Simulation summary

trigonal PdCuSnBi (space group #156) was studied in r2SCAN, where its density of states within about 0.2 eV of the Fermi level equals 0.366 states/eV per atom and its mean Fermi velocity equals 9.878 10⁵ m/s. orthorhombic Ge5Si (space group #44) (-0.75% (001) biaxial strain) was studied in r2SCAN, where its longest distance from Si to its first shell of neighbours equals 2.406 Å and its strain normal to the (001) plane equals 0.521 %. Within r2SCAN, As3N5 (space group Imm2) (+1.2% biaxial strain in the (100) plane) is found to have a calculated smallest direct gap of 2.120 eV. Within r2SCAN, tetragonal Pb2HfTiO6 (space group #107) is found to have a volume of 13.4 Å³/atom. Within optB88-vdW+U, monoclinic Ta3VO10 (space group #6) is found to have a calculated band gap of 1.82 eV. Within MACE-MPA-0+D3(BJ) (machine-learned potential), trigonal Mo2SSe2Te (space group #156) ((0001) biaxial strain, ε∥ = +1.5%, ε⊥ = 0) is found to have a lowest optical phonon at the zone centre (negative if imaginary) of 19.57 cm⁻¹. Within optB88-vdW, tetragonal PtSi (space group #129) is found to have a volume of 15.2 Å³/atom. When PtSi (Pnma) is measured, the volume is 14.95 Å³/atom (diffraction). Within PBEsol, tetragonal ScSbGe2Te2 (space group #99) is found to have a density of 6.788 g/cm³, a mean distance to the nearest neighbour of 2.898 Å, a lattice constant a of 3.912 Å, a lattice constant c of 9.068 Å and a mean distance from the Sb site to its 9 nearest neighbours of 3.142 Å. Within PET-MAD-S 1.6+D3(BJ) (machine-learned potential), tetragonal ZrO2 (space group #137) is found to have a volume of 11.2 Å³/atom. In experiments on it, the volume is 11.13 Å³/atom (diffraction). hexagonal SrTiO3 (space group #194) was studied in PBEsol, where its volume equals 12.2 Å³/atom. In the lab, SrTiO3 (Pm-3m) shows a volume of 11.91 Å³/atom (diffraction). InAgO (space group P4/mmm) was studied in RPBE, where its calculated band gap equals 0.00 eV. Within PBEsol, tetragonal YBi2O4Cl (space group #123) is found to have a bulk modulus of 77 GPa. Within PW91, hexagonal InAl3C3 (space group #187) (uniaxial [0001] strain of +1%, laterally clamped) is found to have a calculated band gap of 0.00 eV. Within revPBE, FeCo2Pd (space group P4mm) (remark: doubtful: it includes the strain energy of another functional's geometry) is found to have a formation energy of 0.01 eV/atom. Within PBE, ferroelectric NaNO2 (uniaxial [010] strain of +2%, laterally clamped) is found to have a lowest optical phonon at the zone centre (negative if imaginary) of 118.8 cm⁻¹, a mean electronic relative permittivity of 2.186 and a long-wavelength refractive index (mean over directions) of 1.478. Measurements on unstrained NaNO2 (Imm2) find a refractive index of 1.4125 (single crystal, along c, minimum deviation). Within WC, cubic TiFe3N (space group #221) is found to have a density of states within about 0.2 eV of the Fermi level of 0.765 states/eV per atom, a spin polarisation near the Fermi level of 32.88 % and a largest spin moment on one atom of 0.567 μB. Within LDA, hexagonal ordered GaTe0.5Se0.5 (space group #187) is found to have a volume of 26.5 Å³/atom. monoclinic MgCdSn2O4 (space group #6) was studied in PBE, where its hole mass (harmonic mean over directions) equals 1.144 m_e. A sheet of GeSb2S2Te2 was studied in HSE06@PBE (remark: doubtful: the step to a band edge, which was taken from another method's bands, may not hold here), where its ionization energy equals 5.19 eV. tetragonal KLiHI (space group #99) (-1.5% (100) biaxial strain) was studied in HSE06@PBE, where its calculated smallest direct gap equals 4.749 eV. Within PBEsol, hexagonal Ru2Ge (space group #194) (at a pressure of 4.5 GPa) is found to have a net magnetic moment of 0.21 μB/atom. Ga2AlPAs2 (space group P3m1) (-1% biaxial strain in the (0001) plane) was studied in GW (G₀W₀@PBE), where its calculated smallest direct gap equals 1.620 eV. tetragonal TaVO5 (space group #107) (in the unit cell of TaNbO5) was studied in AM05 (remark: doubtful: the gap is so narrow that the bands may be crossed or inverted), where its calculated band gap equals 0.04 eV. tetragonal PbHg4Se5 (space group #139) (at a pressure of 3 GPa) was studied in PET-OMat-S (machine-learned potential), where its volume equals 24.4 Å³/atom. tetragonal CaFe2S4 (space group #141) (at a pressure of 9 GPa) was studied in revPBE, where its largest spin moment on one atom equals 1.109 μB. Within PBE, Mg3Al2N4 (space group C2/c) (+3% biaxial strain in the (100) plane, other dimensions held) is found to have a mean distance to the nearest neighbour of 2.027 Å, a shortest distance from Al to its first shell of neighbours of 1.909 Å and a longest distance from Al to its first shell of neighbours of 1.972 Å. Within rev-vdW-DF2, GeSe2 (space group P-3m1) is found to have a density of 5.559 g/cm³, a mean distance to the nearest neighbour of 2.590 Å, a lattice constant a of 3.625 Å, a lattice constant c of 6.053 Å and a mean distance from the Ge site to its 6 nearest neighbours of 2.590 Å. In experiments on GeSe2 (amorphous), the density is 4.22 g/cm³. hexagonal TiIn (space group #187) was studied in PBE, where its calculated band gap equals 0.00 eV. alpha-Zr (space group #194) (ε_[0001] = +1%, uniaxial) was studied in EAM (force field), where its volume equals 23.5 Å³/atom. Experiment gives unstrained Zr (P63/mmc) a volume of 23.28 Å³/atom (diffraction). Within PBE0, triclinic Mg3ZnSi4P8 (space group #1) is found to have a calculated smallest direct gap of 3.115 eV. Within r2SCAN, cubic RbLi2Sb (space group #225) is found to have a lowest optical phonon at the zone centre (negative if imaginary) of 90.90 cm⁻¹. Within PET-OMat-S+D3(BJ) (machine-learned potential), Al4SeS3 (space group P-6m2) is found to have a highest zone-centre vibration of the computed cell of 478.4 cm⁻¹ and an energy relative to the P3m1 order of 0.086 meV/atom.